Compound  Symmetry  Case  expt.  Theory  Remark  Result
A15 Nb$_{3}$Ge  -  +1% (110) biaxial strain  unstrained Nb3Ge (Pm-3n): band gap 0 eV (a metal, no gap)  r2SCAN  -  calculated band gap 0.0 eV
In$_{4}$N$_{3}$Cl$_{3}$  -  two-dimensional crystal  -  PBE  -  electron band mass 0.13 m_0
orthorhombic Co$_{5}$Ni$_{3}$Ge$_{4}$  Pmm2  -  -  SevenNet-l3i5 (machine-learned potential)  doubtful: it relaxed to a cell whose proportions differ from the given one's by over 8%  formation energy -0.2 eV per atom
monoclinic Ti$_{4}$Si$_{3}$Ge  P2/m  -1.2% (001) biaxial strain  -  revPBE  -  mean atomic volume 15 Å3/atom
tetragonal Sr$_{2}$MnO$_{4}$  I4/mmm  -  volume 12.80 Å³/atom (diffraction)  PET-OMat-S (machine-learned potential)  -  mean atomic volume 13 Å3/atom
monoclinic BiScAl$_{2}$O$_{6}$  P2$_{1}$/c  -  -  r2SCAN+D3(BJ)  doubtful: it includes the strain energy of another functional's geometry  formation energy -2.7 eV per atom
Eu3PBi  P-6m2  -  -  LDA  -  net magnetic moment μ 4.2 μB per atom
trigonal Sn$_{2}$S$_{2}$SeTe  P3m1  under uniaxial strain of -0.5% in the [0001] direction  -  r2SCAN+D3(BJ)  -  density of states N(E) averaged over approximately E$_{F}$ ± 0.4 eV 0.219 states/eV per atom
rock-salt TaC  -  under uniaxial strain of +3% in the [001] direction  unstrained TaC (Fm-3m): volume 11.04 Å³/atom (diffraction)  PBEsol  -  mean atomic volume 11 Å3/atom
orthorhombic TiSi  Cmmm  under uniaxial strain of +1% in the [001] direction  -  PBE  -  wavenumber of the lowest-lying optical phonon at the Brillouin zone centre (negative if imaginary) 122.5 cm⁻¹
wurtzite AlAs  P63mc  -3% biaxial strain in the (10-10) plane, other dimensions held  unstrained AlAs (F-43m): smallest direct gap 3.0 eV (298 K)  GW (G0W0 from PBE)  -  calculated smallest valence-to-conduction band gap at the same k-point 2.535 eV
body-centered cubic Mo  -  -  shear modulus 125 GPa (polycrystal, 293 K), Young's modulus 325 GPa (bcc), C11 459 GPa (single crystal, 298 K), C12 176 GPa (bcc, single crystal, 298 K)  PBE  -  density of states N(E) averaged over approximately E$_{F}$ ± 0.2 eV 0.624 states/eV per atom; mean carrier speed at the Fermi energy 7.848 10⁵ m/s; Hill-averaged shear modulus G$_{H}$ 119.1 GPa; Young's modulus (Voigt–Reuss–Hill average) 310.2 GPa; c$_{11}$ 464.1 GPa; c$_{12}$ 159.8 GPa
rhombohedral Cd$_{5}$S$_{4}$Se  R3m  at p = 4 GPa  -  mBJ  -  electron band mass 0.23 m_0
LaAgO2  R-3m  at 5 GPa  -  HSE06@PBE  -  calculated smallest valence-to-conduction band gap at the same k-point 4.356 eV
cubic ordered Ba0.5Sr0.5HfO3  Fm-3m  -  -  r2SCAN  -  total energy minus that of the P4/mmm configuration in which 33% of pairs are unlike 3.810 meV/atom
hexagonal Ni$_{3}$InBi  P$\bar{6}$m2  -  -  r2SCAN+rVV10  doubtful: it includes the strain energy of another functional's geometry  formation energy 0.1 eV per atom
tetragonal Al$_{2}$AsSb  P4/mmm  -  -  r2SCAN  -  lattice constant a 3.915 Å; cell length c 5.493 Å; crystal density 4.944 g cm⁻³; ⟨d$_{NN}$⟩ 2.746 Å; shortest As nearest-neighbour distance 2.746 Å; longest As bond length in the first coordination shell 2.768 Å
hexagonal Mg$_{2}$LaCu$_{9}$  P6$_{3}$/mmc  -  -  revPBE  doubtful: it includes the strain energy of another functional's geometry  formation energy -0.1 eV per atom
GeTe  -  two-dimensional crystal  -  r2SCAN  -  calculated smallest valence-to-conduction band gap at the same k-point 1.023 eV
tetragonal Rb$_{4}$FeSbCl$_{12}$  P4/mmm  -  -  LDA  -  calculated band gap 0.0 eV
defect chalcopyrite HgGa$_{2}$Se$_{4}$  I$\bar{4}$  (110)-plane biaxial strain: -3%, cell clamped out of plane  -  PBEsol  -  m$_{h}$* (harmonic average over directions) 0.192 m_0; strain energy 14.67 meV/atom; average of the two in-plane principal stresses (tension taken as positive) -3.144 GPa
monoclinic YInSc$_{5}$N$_{7}$  Cm  +2% (001) biaxial strain  -  PBE  -  strain energy 10.79 meV/atom; average of the two in-plane principal stresses (tension taken as positive) 6.751 GPa
monoclinic Cd$_{8}$S$_{3}$Se$_{5}$  C2/m  -  -  PBE  -  mean atomic volume 22 Å3/atom
triclinic RbKAs$_{2}$F$_{12}$  P$\bar{1}$  -0.8% (001) biaxial strain  -  PBEsol  -  calculated smallest valence-to-conduction band gap at the same k-point 5.360 eV
rhombohedral TiMoC$_{2}$  R$\bar{3}$m  -  -  r2SCAN  -  density of states N(E) averaged over approximately E$_{F}$ ± 0.2 eV 0.316 states/eV per atom; mean carrier speed at the Fermi energy 5.466 10⁵ m/s
Zn3SiO5  P4/nmm  -  -  PBE0@PBE  -  calculated band gap 4.2 eV
V2S5  I4/mmm  -  -  PBE  -  density of states N(E) averaged over approximately E$_{F}$ ± 0.2 eV 0.674 states/eV per atom; structural energy difference relative to the Cmmm form 56.88 meV/atom
PtO$_{2}$  -  two-dimensional crystal, in-plane ε$_{xx}$ = ε$_{yy}$ = -0.8%  -  HSE06@PBE  -  ionization potential 8.1 eV
ScLiH2F2  R3m  -  -  PBE+D3(BJ)  -  electron band mass 3.68 m_0
L11 NiCu  -  -  -  PBEsol  -  mean atomic volume 11 Å3/atom
orthorhombic TaSb$_{2}$PO$_{10}$  Amm2  -  -  PBEsol  doubtful  m$_{h}$* (harmonic average over directions) 4.059 m_0
Nb2W2Mo3  R3m  at 10 GPa  -  PBEsol  -  mean atomic volume 16 Å3/atom